First-principles data

r²SCAN run on tetragonal PbCu₂Pd₄O₈ in I4/mmm finished: largest site-resolved magnetic moment = 0.56 μ_B, saturation magnetisation μ_0M_s = 0.00 T, energy gain of the FM state over the most stable alternative spin configuration = -11 meV per magnetic atom
r²SCAN run on orthorhombic VFeSb in Cmcm finished: largest site-resolved magnetic moment = 2.40 μ_B, saturation magnetisation μ_0M_s = 0.00 T, absolute spin polarisation at the Fermi level = 0.0 %, energy gain of the FM state over the most stable alternative spin configuration = -85 meV per magnetic atom
r²SCAN run on tetragonal Zr₂Fe finished: largest site-resolved magnetic moment = 2.26 μ_B, saturation magnetisation μ_0M_s = 0.32 T, absolute spin polarisation at the Fermi level = 28 %
r²SCAN run on monoclinic FeAl₃O₆ in Cm finished: largest site-resolved magnetic moment = 3.79 μ_B, saturation magnetisation μ_0M_s = 0.00 T, energy gain of the FM state over the most stable alternative spin configuration = -86.3 meV per magnetic atom
r²SCAN run on monoclinic AgFe₃CrSe₅ in Cm finished: largest site-resolved magnetic moment = 3.21 μ_B, saturation magnetisation μ_0M_s = 0.00 T, absolute spin polarisation at the Fermi level = 0.0 %, energy gain of the FM state over the most stable alternative spin configuration = -145.9 meV per magnetic atom
r²SCAN run on orthorhombic CuMnO₃ in Cmmm finished: largest site-resolved magnetic moment = 2.46 μ_B, saturation magnetisation μ_0M_s = 0.49 T, absolute spin polarisation at the Fermi level = 41 %, energy gain of the FM state over the most stable alternative spin configuration = 31 meV per magnetic atom
r²SCAN run on tetragonal CaMnN in P4₂/mmc finished: largest site-resolved magnetic moment = 3.02 μ_B, saturation magnetisation μ_0M_s = 0.00 T, absolute spin polarisation at the Fermi level = 0.0 %, energy gain of the FM state over the most stable alternative spin configuration = -253 meV per magnetic atom
r²SCAN+rVV10 run on CrI3 in R-3 finished: largest site-resolved magnetic moment = 3.07 μ_B, saturation magnetisation μ_0M_s = 0.26 T, energy gain of the FM state over the most stable alternative spin configuration = 4 meV per magnetic atom [measured: ordered moment = 3 μB (for Cr, 4 K, neutron powder diffraction), saturation magnetisation = 0.269 T (BiI3 type)]
r²SCAN run on hexagonal CeAuGe in P6₃mc finished: largest site-resolved magnetic moment = 1.02 μ_B, saturation magnetisation μ_0M_s = 0.00 T, absolute spin polarisation at the Fermi level = 0.0 %, energy gain of the FM state over the most stable alternative spin configuration = -1 meV per magnetic atom [measured: ordered moment = 1.05 μB (for Ce, 1.5 K, neutron powder diffraction)]
r²SCAN run on cubic CoBe in Pm3̄m finished: largest site-resolved magnetic moment = 0.51 μ_B, saturation magnetisation μ_0M_s = 0.31 T, absolute spin polarisation at the Fermi level = 64 %, energy gain of the FM state over the most stable alternative spin configuration = 13.3 meV per magnetic atom
r²SCAN+U run on orthorhombic chromium(III) fluoride (CrF₃) in Cmcm finished: largest site-resolved magnetic moment = 2.40 μ_B, saturation magnetisation μ_0M_s = 0.00 T, energy gain of the FM state over the most stable alternative spin configuration = -11 meV per magnetic atom [measured: CrF3 (rhombohedral VF3 type, R-3c): ordered moment = 3 μB (for Cr, neutron diffraction)]
r²SCAN+U+rVV10 run on monoclinic FeNbCl₆ in C2 finished: largest site-resolved magnetic moment = 3.56 μ_B, saturation magnetisation μ_0M_s = 0.18 T, energy gain of the FM state over the most stable alternative spin configuration = -5 meV per magnetic atom